Calculated properties

crystal  symmetry  theory  volume per atom [Å³ per atom]  lab value
Zr6AuP2  P-62m  PET-OMat-S (machine-learned potential)  20  -
TaRhCoCu  F-43m  r²SCAN+rVV10  13  -
RhCu2Zn4  I4/mmm  DFT (PBEsol)  14  -
CdS  C2  PET-OMat-S+D3(BJ) (machine-learned potential)  22  CdS (F-43m): volume 24.81 Å³/atom (diffraction)